Simulation summary

MnTiCl4 (space group P2/m) was studied in r2SCAN+U+rVV10 (remark: the magnetic order is undecided), where its total magnetic moment per atom equals 0.00 μ_B/atom. Within G0W0 with the Bethe-Salpeter equation (from r2SCAN), smithsonite (zinc carbonate) (remark: estimated for the indirect exciton, with the direct one at 6.12 eV) is found to have a theoretical G0W0+BSE optical gap of 5.15 eV. Within r2SCAN meta-GGA, HfNi2Be2 (space group I4/mmm) is found to have a calculated density of 8.83 g/cm3, an energy above the convex hull of competing phases of 186 meV per atom, an E_coh of 4.93 eV/atom and a D(EF) of 0.66 per eV per atom. S2O7I3Cl3 (space group P1) was studied in DD-RSH-CAM with spin-orbit coupling, where its theoretical bandgap energy equals 3.89 eV. KMgP (space group P4/nmm) was studied in DFT (PBE), where its E_form equals -0.67 eV/atom. Within r2SCAN meta-GGA, PaNiSi (space group P63/mmc) is found to have a G-modulus of 61 GPa and a Young's modulus of 162 GPa. Within HSEsol, CsAuI3 (space group C2/m) is found to have a theoretical minimum direct energy gap of 1.58 eV and a calculated density of 5.51 g/cm3. Experiment gives CsAuI3 (I4/mmm) a band gap of 1.06 eV (powder, optical absorption edge). Within r2SCAN+U, PbCoTc2O6 (space group R3) is found to have a total magnetic moment per atom of 0.30 μ_B/atom.